Calculated properties

Cs3KGaI5 (space group P1) was studied in DFT (PBEsol), where its mean separation ⟨d⟩ between cesium and its 6 closest neighbors equals 3.764 Å.
Within GW (G₀W₀@r²SCAN), Mg3O5Zn2 (space group R-3m, rhombohedral) is found to have a computed direct gap E_g,dir of 5.298 eV.
Within HSE06+D3(BJ), S5Se3W4 (space group P3m1, trigonal) is found to have a computed direct gap E_g,dir of 1.254 eV.
GaGeSrZn2 (space group I4mm, tetragonal) was studied in MS-PBEl, where its DOS near E_F (about ±0.2 eV) equals 0.252 states/eV per atom.
Within r²SCAN+D3(BJ), Br6Cu2Mo (space group R-3, rhombohedral) ((0001) biaxial strain, ε = -1.2%) is found to have a cell volume per atom of 25.2 A^3/atom.
Within optB86b-vdW, Al2NP (space group Pmm2, orthorhombic) is found to have a DOS near E_F (about ±0.4 eV) of 0.056 states/eV per atom.
PdTe2 (space group P-3m1, trigonal) (ε_[0001] = -0.75%, uniaxial) was studied in DFT (LDA) (remark: without LO-TO splitting), where its maximum zone-center phonon frequency (no LO-TO splitting) equals 189 cm-1.
As4Ba4InTl3 (space group Cm, monoclinic) was studied in DFT (r2SCAN), where its static ε_r equals 16.6.
PbSc2 (space group P63/mmc, hexagonal) was studied in MACE-MPA-0 (machine-learned potential), where its E_form equals -0.36 eV per atom.
Ta2IrAl3 (space group P63/mmc) was studied in DFT (PBEsol), where its c33 equals 359.9 GPa, its c44 equals 120.9 GPa, its VRH Poisson's ratio equals 0.260, its polycrystalline longitudinal elastic wave velocity v_l equals 5.490 km/s, its shear sound speed (polycrystalline) equals 3.128 km/s and its θ_D^el equals 418.7 K.
Within DFT (PBEsol), MoSe3 (space group Imma, orthorhombic) is found to have a cell volume per atom of 22.1 A^3/atom.
CoFe2Ge (space group P4/mmm, tetragonal) was studied in r²SCAN+rVV10, where its DOS near E_F (about ±0.2 eV) equals 0.661 states/eV per atom, its mean Fermi velocity ⟨v_F⟩ equals 4.143 10⁵ m/s, its spin polarization around the Fermi energy equals -47.16 % and its highest spin moment of any atom equals 2.875 Bohr magnetons.
HfSi (space group P63/mmc, hexagonal) was studied in DFT (r2SCAN), where its E_form equals -0.21 eV per atom. Experimentally, HfSi (Pnma) has a formation enthalpy of -142 kJ/mol (298 K).
WAlO4 (space group Cmmm) (-2% biaxial strain in the (001) plane) was studied in DFT (PBEsol), where its lowest zone-center optical phonon frequency (negative if imaginary) equals 122.2 cm-1.
AlN (space group R3m) was studied in rSCAN, where its cell volume per atom equals 10.4 A^3/atom. In the lab, AlN (P63mc) shows a volume of 10.43 Å³/atom (diffraction).
BaGaMg (space group P4/nmm, tetragonal) was studied in DFT (PBEsol), where its K_0 equals 26 GPa.
MgO3Ti (space group Cmc21, orthorhombic) was studied in rigid-ion Morse (force field), where its K_0 equals 180 GPa. Measurements on MgO3Ti (R-3) find a bulk modulus of 161 GPa (single crystal, high-pressure single-crystal X-ray diffraction).
Within DFT (PBEsol), Al5As2P2Sb (space group I-4m2, tetragonal) (remark: doubtful) is found to have a static ε_r of 11.7.
Cd2N2Sr (space group P-3m1, trigonal) was studied in GAM, where its cell volume per atom equals 18.0 A^3/atom.
CdMg2O8Pt2Zn (space group Imm2, orthorhombic) (ε_[010] = -0.5%, uniaxial) was studied in DFT (r2SCAN), where its computed E_gap equals 1.38 eV.
Within CHGNet 0.3.0 (machine-learned potential), FeO3Pt (space group R-3, rhombohedral) (remark: not the ground state) is found to have a lowest zone-center optical phonon frequency (negative if imaginary) of 149.0 cm-1.
AuSe2Tl (space group C2, monoclinic) was studied in DFT (PBEsol) (remark: doubtful), where its lattice parameter c equals 5.789 Å.
Within PET-MAD-S 1.6 (machine-learned potential), As3Ga3In2P2 (space group Imm2, orthorhombic) ((001) biaxial strain, ε = +1%) is found to have a lowest zone-center optical phonon frequency (negative if imaginary) of 51.79 cm-1.
CSi3 (space group Pmn21, orthorhombic) ((100) biaxial strain, ε = -1%) was studied in DFT (PBEsol), where its cell volume per atom equals 14.4 A^3/atom.
Within DFT (LDA), GaAl6Sb7 (space group I-4m2) is found to have an electron effective mass of 0.20 m_e.
Within DFT (PBEsol), Cu3Ga3Se8Si (space group P-4, tetragonal) is found to have a cell volume per atom of 21.9 A^3/atom.
S2SeTe3Zn6 (space group C2, monoclinic) was studied in DFT (r2SCAN), where its DOS near E_F (about ±0.4 eV) equals 0.205 states/eV per atom.
Within PET-MAD-S 1.6 (machine-learned potential), CuGaSTe (space group I212121, orthorhombic) is found to have a lowest zone-center optical phonon frequency (negative if imaginary) of 59.57 cm-1.
Within rVV10, AlN2V4Zn (space group P-6m2, hexagonal) is found to have a DOS near E_F (about ±0.2 eV) of 0.687 states/eV per atom.
Ba6Bi2SbBr3 (space group C2/m) was studied in hybrid DFT (HSE06) (remark: doubtful: it includes the strain energy of another functional's geometry), where its mixing energy relative to Ba2SbBr and Ba2BiBr in the R-3m structure equals 0.210 meV atom⁻¹.
LaNi2P2 (space group I4/mmm, tetragonal) (P = 7.5 GPa) was studied in MS0 (remark: doubtful: the cell isn't fully relaxed), where its computed E_gap equals 0.00 eV. In experiments on LaNi2P2 (I4/mmm) at ambient pressure, the band gap is 0 eV (a metal, no gap).
Cd3HgS2Se2 (space group Pmm2, orthorhombic) was studied in DFT (r2SCAN), where its E_form equals -0.65 eV per atom.